First-principles data

r2SCAN+rVV10 run on MgZn4S5 (space group I-4) finished: bulk modulus B_0 = 77 GPa
r2SCAN run on Cu2AlBSe4 (space group I-4) (remark: no self-trapped carrier was found) finished: hole self-trapping energy = 0.00 eV
r2SCAN run on TiV2O7 (space group Pa-3) finished: formation energy = -2.75 eV/atom
r2SCAN run on RbBSe3 (space group P21/c) finished: shear modulus G = 10 GPa, Young's modulus = 24 GPa
r2SCAN run on Ca5Nb4O15 (space group P-3c1) finished: shear modulus G = 77 GPa, Young's modulus = 198 GPa
r2SCAN run on Ba3Pt4Bi4 (space group Immm), (110) surface finished: electron work function = 3.58 eV
r2SCAN+rVV10 run on TlTb5Te4 (space group I4/m), Ni in an interstitial position (remark: 4f moments left out) finished: binding energy (BE) of one additional Ni atom = -0.34 eV, lattice volume expansion due to a single nickel interstitial = 6.8 Å³, Ni-induced change in net cell magnetic moment (one atom added) = 0.00 μB
r2SCAN run on Nb12O29 (space group C2/m) (remark: the magnetic order is undecided) finished: maximum on-site magnetic moment = 0.10 μB, saturation magnetization = 0.03 T, magnitude of the spin polarisation P at the Fermi energy = 57 %, FM stabilisation energy against the most favourable competing order = 7 meV per magnetic atom
r2SCAN+rVV10 run on 6H-perovskite Ba3MgSb2O9 finished: V/N = 14.2 Å^3/atom [observed: volume = 14.21 Å³/atom (diffraction)]
r2SCAN run on ScTi2N3 (space group P-3m1) finished: shear modulus G = 191 GPa, Young's modulus = 463 GPa
r2SCAN run on Pd7Se4 (space group P21212) finished: magnetic moment per atom = 0.00 μB/atom
r2SCAN run on KHoS2 (space group R-3m) finished: density = 4.37 g/cm³, energy above the lowest-energy combination of other phases = -210 meV per atom
r2SCAN+rVV10 run on h-YInO3 finished: bulk modulus B_0 = 162 GPa
r2SCAN+rVV10 run on Cu2CdSiTeSe3 (space group Cm) finished: shear modulus G = 25 GPa, Young's modulus = 66 GPa
r2SCAN run on Ca2GdO3 (space group P-3m1), interstitial N finished: N-induced change in net cell magnetic moment (one atom added) = 0.25 μB
r2SCAN+rVV10 run on InNb3O9 (space group Cc) finished: formation energy = -2.74 eV/atom